Computed values

ordered Ga0.2Al0.8As0.2Sb0.8 (space group Imm2, orthorhombic), pressurized to 2 GPa
functional: HSE
calculated smallest direct gap: 1.399 eV

SiGe (space group P-6m2), +1.5% biaxial strain in the (10-10) plane, other dimensions held
functional: GW (G₀W₀@r²SCAN)
calculated smallest direct gap: 1.329 eV

Mg2Zn3Se3Te2 (space group R3m), at 1 GPa
functional: GW (G₀W₀@r²SCAN)
calculated smallest direct gap: 1.868 eV

CsBaBi intermetallic (space group P4/nmm, tetragonal), pressurized to 3 GPa
functional: DD-RSH-CAM
calculated smallest direct gap: 1.511 eV

C4Cl3CoO4Si (space group R3), +1.5% uniaxial strain along [11-20]
functional: r²SCAN+rVV10
calculated smallest direct gap: 4.144 eV

ordered Mo0.5W0.5S1.75Te0.25 (space group P3m1, trigonal)
functional: HSE06+D3
calculated smallest direct gap: 1.583 eV
hole mass (harmonic mean over directions): 1.225 m_e

hexagonal Al4SiC4, +2% uniaxial deformation along [0001], cell otherwise fixed
functional: LDA
calculated smallest direct gap: 1.786 eV
experiment: unstrained Al4SiC4 (hexagonal wurtzite-type Al4SiC4, P63mc): smallest direct gap = 3.2 eV (phase modulated spectroscopic ellipsometry)

C5H5NO (space group P41212), at 4 GPa
functional: MS1
calculated smallest direct gap: 3.425 eV

MgPSe3 (space group R-3, rhombohedral)
functional: HSE06+D3(BJ)
calculated smallest direct gap: 3.040 eV

C10H14O4Pt (space group P-1, triclinic), +0.5% (001) biaxial strain
functional: GLLB-SC
calculated smallest direct gap: 4.015 eV

RbNa2AgO2 (rubidium sodium silver oxide) (space group I4/mmm, tetragonal), at the lattice parameters of CsNa2AgO2
functional: LDA
calculated smallest direct gap: 2.254 eV

RaSnCl6 (radium tin chloride) (space group R-3, rhombohedral)
functional: r²SCAN
calculated smallest direct gap: 3.270 eV

ordered Rb0.5Li0.5AgSe (space group C2/m, monoclinic)
functional: HSE
calculated smallest direct gap: 3.162 eV
hole mass (harmonic mean over directions): 0.775 m_e

TaCu3S3Te (space group R3m, rhombohedral)
functional: r²SCAN
calculated smallest direct gap: 2.291 eV

NaPb2F5 (sodium lead fluoride) (space group I4/mmm, tetragonal)
functional: HSE
calculated smallest direct gap: 5.229 eV

GaAlBSb3 (space group Cm)
functional: evGW@r²SCAN
calculated smallest direct gap: 1.166 eV